We ran DFT (r2SCAN) on tellurium (P3_121) and found that its computed smallest direct gap is 0.595 eV. Experimentally, Te (P3121) has a band gap of 0.34 eV (298 K). When Zn3PbHgS3Te2 (Cm) is calculated with vdW-DF-cx, the computed smallest direct gap is 1.035 eV. We ran CAM-B3LYP on Ba2OTe (P4/nmm) and found that its computed smallest direct gap is 5.397 eV. In the lab, Ba2OTe (P4/nmm) shows an optical gap of 3.0 eV (approximate value). When Mg2YNbO6 (R3) is calculated with r2SCAN50, the computed smallest direct gap is 8.899 eV. We ran sX-LDA on RhAgCaH6 (F-43m) and found that its computed smallest direct gap is 4.576 eV. We ran PBE0 on NaHS (I4/m) (+2.4% biaxial strain in the (001) plane, other dimensions held) and found that its computed smallest direct gap is 4.631 eV. We ran PBEsol+D3 on InSiCN (P3m1) and found that its computed smallest direct gap is 1.627 eV. We ran DFT (PBEsol) on IGZO (R3m) (-2% (0001) biaxial strain) and found that its computed smallest direct gap is 1.155 eV. When unstrained InGaZnO4 (R-3m) is measured, the band gap is 3.5 eV (single crystal). When Hf2SrCa2O7 (I4/mmm) is calculated with AM05, the computed smallest direct gap is 3.781 eV. We ran GLLB-SC on Li2H6PtO6 (P-3) (-2.25% (0001) biaxial strain) and found that its computed smallest direct gap is 4.429 eV. We ran GW (G₀W₀@r2SCAN) on B3 aluminum antimonide (under +0.75% shear between [110] and [001]) and found that its computed smallest direct gap is 2.501 eV. Experiment gives unstrained AlSb (F-43m) a smallest direct gap of 2.3 eV. We ran hybrid DFT (HSE06) on HfZr2TiO8 (Imm2) and found that its computed smallest direct gap is 4.336 eV.